DFT results

Within r2SCAN, Gd<sub>4</sub>Ni<sub>3</sub>Ru<sub>3</sub>Ga<sub>2</sub> (R-3m) (remark: the magnetic order is undecided) is found to have a magnetic moment per atom of 2.25 Bohr magnetons per atom. RhTeCl (P6<sub>3</sub>/mmc) was studied in r²SCAN+rVV10, where its magnetic moment per atom equals 0.00 Bohr magnetons per atom. Within HSE06, YAc<sub>2</sub>AlO<sub>6</sub> (R-3) is found to have a theoretical E<sub>g</sub> (direct) of 6.36 eV, a crystallographic density D<sub>x</sub> of 8.19 g cm⁻³ and an energy relative to the most stable decomposition products of 67 meV per atom. V2SiO4 (Fd-3m) (element: V) was studied in PBEsol+U+V (U and V by linear response), where its maximum atomic moment m<sub>max</sub> within PBEsol+U+V equals 2.23 Bohr magnetons. Within r2SCAN, IrO(OH) (R3m) is found to have a volume per atom of 9.5 Å³ per atom. ZnB2S4 (Pc) was studied in r2SCAN, where its theoretical E<sub>g</sub> (direct) equals 3.23 eV. Within r2SCAN, tetragonal spinel CuRh<sub>2</sub>O<sub>4</sub> is found to have a magnetic moment per atom of 0.14 Bohr magnetons per atom. Within DD-r²SCANH, Na<sub>3</sub>P<sub>7</sub> (R3c) is found to have a theoretical band gap of 2.97 eV. Within r2SCAN, LiMo<sub>3</sub>Se<sub>3</sub> (Pcca) is found to have a volume per atom of 22.0 Å³ per atom. Within PBE, Li<sub>2</sub>MgTiO<sub>4</sub> (I-4m2) is found to have a volume per atom of 9.2 Å³ per atom. MgSiF<sub>6</sub> (R-3) was studied in r2SCAN, where its formation energy from the elements equals -3.61 eV atom⁻¹. LaRh<sub>3</sub> (R-3m) was studied in r2SCAN, where its magnetic moment per atom equals 0.00 Bohr magnetons per atom. Within HSE06, CaSn(BO3)2 (R-3) is found to have a volume per atom of 11.1 Å³ per atom. Experiment gives it a volume of 10.96 Å³/atom (diffraction). Within r2SCAN, BeCO<sub>3</sub> (Ama2) is found to have a volume per atom of 10.2 Å³ per atom. Within r2SCAN, TiCrP (P-62m) is found to have a bulk modulus B of 208 GPa. Within r2SCAN, Sc<sub>2</sub>Ti<sub>2</sub>O<sub>5</sub>Se<sub>2</sub> (I4/mmm) is found to have a formation energy from the elements of -2.96 eV atom⁻¹.